compound	space group	case	functional	result	measured
LiLaHfZrO₆	I-4, tetragonal	-	PBE	a 5.694 Å; c-axis length 8.292 Å; ρ_calc 6.320 g/cm³; ⟨dNN⟩ 2.166 Å	-
Cu₂In₂S₃Se	C2, monoclinic	ε_biax = -1.5% in the (001) plane	PBEsol	a 12.30 Å; b-axis length 5.470 Å; c-axis length 5.643 Å; ρ_calc 5.187 g/cm³; ⟨dNN⟩ 2.336 Å; shortest Cu–X distance (X in the first shell) 2.260 Å	-
InGa3AlAs5	Imm2	Imm2 order with 20% unlike pairs	PBEsol	a 4.062 Å; b-axis length 4.065 Å; c-axis length 28.81 Å; ρ_calc 5.066 g/cm³; ⟨dNN⟩ 2.476 Å	-
tetragonal potassium hexabromostannate	-	ε_biax = -1.2% in the (001) plane	PBE	a 7.460 Å; c-axis length 11.34 Å; ρ_calc 3.560 g/cm³; ⟨dNN⟩ 2.842 Å; shortest Sn–X distance (X in the first shell) 2.645 Å; maximum distance from Sn to its first-shell neighbors 2.668 Å	unstrained K2SnBr6 (phase not stated): density = 3.783 g/cm³
YGa₃O₆	R3, rhombohedral	-	PBE	a 5.249 Å; c-axis length 13.93 Å; ρ_calc 5.907 g/cm³; ⟨dNN⟩ 1.984 Å	-
ReSSe	P63mc	at 4 GPa	PBE+D3(BJ)	a 3.078 Å; c-axis length 12.22 Å; ρ_calc 9.848 g/cm³; ⟨dNN⟩ 2.428 Å; shortest Se–X distance (X in the first shell) 2.563 Å; maximum distance from Se to its first-shell neighbors 2.563 Å	-
GaAlP2	P3m1	at 20 GPa	LDA	a 3.608 Å; c-axis length 5.978 Å; ρ_calc 3.909 g/cm³; ⟨dNN⟩ 2.218 Å; shortest Al–X distance (X in the first shell) 2.219 Å; maximum distance from Al to its first-shell neighbors 2.232 Å	-
Ba5MoCr4O15	Amm2	-	PBE+U	a 3.995 Å; b-axis length 5.708 Å; c-axis length 28.64 Å	-
TiNiCo2Si2	P21/c	-	PBEsol	a 7.173 Å; b-axis length 6.763 Å; c-axis length 5.843 Å; ρ_calc 6.576 g/cm³; ⟨dNN⟩ 2.298 Å; conventional unit-cell parameter β 90.20 degrees	-
K₂Pd₃CrO₆	R-3m, rhombohedral	-	PBE+U	a 6.052 Å; c-axis length 18.96 Å	-
LaMnSi₂	Cmcm, orthorhombic	ε_biax = +1% in the (010) plane	PBEsol	a 4.148 Å; b-axis length 17.38 Å; c-axis length 4.032 Å; ρ_calc 5.713 g/cm³; ⟨dNN⟩ 2.550 Å; shortest Mn–X distance (X in the first shell) 2.350 Å	LaMnSi2 (Cmcm): a = 4.191, b = 17.68, c = 4.073 Å (293 K, diffraction, on the paper's own axes)
GeSb₂Se₂Te₂	-	two-dimensional crystal	rev-vdW-DF2	a 4.109 Å; ⟨dNN⟩ 2.873 Å; geometric thickness (center to center of the outermost atoms) 10.83 Å; shortest Se–X distance (X in the first shell) 2.667 Å; maximum distance from Se to its first-shell neighbors 2.832 Å	-
Ti₄ZnSnN₂	P-6m2, hexagonal	-	LDA	a 3.018 Å; c-axis length 13.22 Å; ρ_calc 6.426 g/cm³; ⟨dNN⟩ 2.245 Å; shortest N–X distance (X in the first shell) 2.048 Å; maximum distance from N to its first-shell neighbors 2.075 Å	-
Al₅PAs₄	R3m, rhombohedral	ε_biax = +2% in the (0001) plane	PBE	a 4.101 Å; c-axis length 48.77 Å; ρ_calc 3.264 g/cm³; ⟨dNN⟩ 2.463 Å; shortest P–X distance (X in the first shell) 2.389 Å; maximum distance from P to its first-shell neighbors 2.471 Å	-
antiperovskite Co₃SnC	-	-	PBE	a 3.841 Å; ρ_calc 9.013 g/cm³; ⟨dNN⟩ 2.079 Å	a = 3.805 Å
NaCuVO₄	P4₃22, tetragonal	-	PBE+U	a 6.288 Å; c-axis length 7.951 Å	-
WNbCo6	P4/mmm	+2.4% biaxial strain in the (001) plane	r2SCAN	a 3.667 Å; c-axis length 7.002 Å; ρ_calc 11.12 g/cm³; ⟨dNN⟩ 2.520 Å; shortest Co–X distance (X in the first shell) 2.505 Å; maximum distance from Co to its first-shell neighbors 2.593 Å	-
SiGe	C2/c	at 1 GPa	r2SCAN	a 7.815 Å; b-axis length 7.815 Å; c-axis length 6.764 Å; ρ_calc 3.965 g/cm³; ⟨dNN⟩ 2.369 Å; shortest Si–X distance (X in the first shell) 2.346 Å	-
TiMoTe4	Pmn21	-	PBE+D3(BJ)	a 3.412 Å; b-axis length 6.562 Å; c-axis length 13.06 Å; ρ_calc 7.428 g/cm³; ⟨dNN⟩ 2.731 Å	-
Ni₁₅Al₄Ge	P4/mmm, tetragonal	-	PBEsol	a 3.521 Å; c-axis length 17.61 Å; ρ_calc 8.073 g/cm³; ⟨dNN⟩ 2.487 Å; shortest Al–X distance (X in the first shell) 2.485 Å; maximum distance from Al to its first-shell neighbors 2.499 Å	-
MnZnTiO4	Imma	-0.75% uniaxial strain along [001]	PBE	a 6.013 Å; b-axis length 6.036 Å; c-axis length 8.753 Å; ρ_calc 4.854 g/cm³; ⟨dNN⟩ 2.010 Å; shortest O–X distance (X in the first shell) 1.984 Å	-
8H-zinc sulfide	-	ε_biax = +1.2% in the (0001) plane	r2SCAN	a 3.855 Å; c-axis length 24.73 Å; ρ_calc 4.067 g/cm³; ⟨dNN⟩ 2.337 Å; shortest Zn–X distance (X in the first shell) 2.336 Å; maximum distance from Zn to its first-shell neighbors 2.351 Å	unstrained ZnS (8H, P63mc): a = 3.82, c = 24.96 Å; unstrained ZnS (hexagonal, P63mc): density = 3980 kg/m³, or 3.98 g/cm³ (298 K)
Pb₅S₃Se₂	R-3m, rhombohedral	-	PBEsol	a 4.230 Å; c-axis length 51.81 Å; ρ_calc 8.005 g/cm³; ⟨dNN⟩ 2.983 Å	-
In2GaAl3N6	P31m	-1.2% uniaxial strain along [0001]	PBE	a 5.706 Å; c-axis length 5.294 Å; ρ_calc 5.165 g/cm³; ⟨dNN⟩ 1.947 Å; shortest N–X distance (X in the first shell) 1.879 Å; maximum distance from N to its first-shell neighbors 2.183 Å	-